Calculated properties

With LDA, we obtain for the (111) surface of Pd (Fm-3m) (13.4 Å film) a WF of 5.69 eV. Experimentally, the (111) surface of Pd (Fm-3m) has a work function of 5.55 eV ((111) face).

With r2SCAN, we obtain for Pb2ZrTiO6 (Pm) a lattice constant a of 4.030 Å, a b of 7.976 Å and a c-axis length of 4.299 Å.

Calculations on the (11-20) surface of LiZnSb (P63mc) (4.3 Å film) with LDA yield a CBM depth below vacuum of 3.54 eV.

With PBE0, we obtain for Hg2SeTe (R3m) a calculated largest eigenvalue gap in the neighborhood of the Fermi level of 1.016 eV and a calculated E_gap (HOMO-LUMO) of 1.016 eV.

Calculations on a (001)-oriented surface of bismuth disulfide (BiS2) (C2/m) (22.0 Å thin film) with PBEsol yield an average distance from each atom to its closest neighbor of 2.439 Å, a height difference between the highest and lowest nuclei in the film of 20.73 Å and a minimum interatomic distance of 2.064 Å.

Calculations on a (11-20)-oriented surface of CdHgZn3S5 (R3m) (7.8 Å thin film) with HSE06 yield an ionization potential of 6.61 eV.

With PBEsol, we obtain for TaNbN (P31m) a formation energy of -1.09 eV per atom.

With LDA, we obtain for a 2D sheet of orthorhombic germanium monosulfide (Pnma) (4-layer) a direction-averaged hole mass mh (harmonic mean) of 0.340 m_e.